Computed values

Rb2CdZnBi2 (P-6m2); PBEsol; V/N: 37.3 Å^3/atom
WRu2Cu (Cmcm); r²SCAN; V/N: 13.6 Å^3/atom
Mg2Al2S2Se3 (P-3m1), -4.5% uniaxial strain along [1-100]; vdW-DF-C09; V/N: 21.6 Å^3/atom
BeO2 (Pa-3); r2SCAN+D3(BJ)-ATM; V/N: 6.5 Å^3/atom
Ga7Al (P-6m2); r²SCAN; V/N: 17.6 Å^3/atom
TaMo2WN2 (P4mm); HSE06; V/N: 12.0 Å^3/atom
lanthanum orthoarsenate (LaAsO4) (I41/amd); r2SCAN+rVV10; V/N: 14.8 Å^3/atom
scandium orthoniobate (ScNbO4) (Cmc21), +0.8% biaxial strain in the (001) plane; PBEsol; V/N: 12.7 Å^3/atom
GeSn6C (P3m1); HSE12s; V/N: 28.3 Å^3/atom
Pt4Mg3In5 (P-43m); HSE06; V/N: 21.4 Å^3/atom
Ag2Cu (I4/mcm); r²SCAN; V/N: 15.8 Å^3/atom
Li2MgCdN2 (R3m); PBEsol; V/N: 11.3 Å^3/atom
MoVP (P-62m); MACE-MPA-0 (machine-learned potential); V/N: 13.3 Å^3/atom
ZnTaNO2 (I4/mcm); mBEEF; V/N: 11.3 Å^3/atom
CsIrSe2 (P63/mmc); PET-MAD-S 1.6 (machine-learned potential); V/N: 25.5 Å^3/atom
Nb3Se (Pm-3n); PBEsol; V/N: 16.6 Å^3/atom
LiScTe2 (R-3m); PET-MAD-S 1.6 (machine-learned potential); V/N: 26.0 Å^3/atom
LaCoO3 (R-3c); HSE06; V/N: 10.9 Å^3/atom [expt.: LaCoO3 (Pm-3m): volume = 11.15 Å³/atom (diffraction)]
InGaBAlSb4 (Pm); BLYP; V/N: 30.6 Å^3/atom
CaIrRh (Imma); PBEsol; V/N: 17.3 Å^3/atom
Cs2RbTlCl4 (I4/mmm), +2% uniaxial strain along [001]; LDA; V/N: 35.3 Å^3/atom
NbRh2Zn (I4/mmm); r2SCAN+D3(BJ)+SOC; V/N: 14.3 Å^3/atom
CoAu2CuSn2 (Immm), +0.75% uniaxial strain along [100]; PET-OMat-S (machine-learned potential) (remark: not the ground state); V/N: 18.2 Å^3/atom
In4BiSb3 (P-43m), +2.4% uniaxial strain along [001]; r²SCAN; V/N: 36.3 Å^3/atom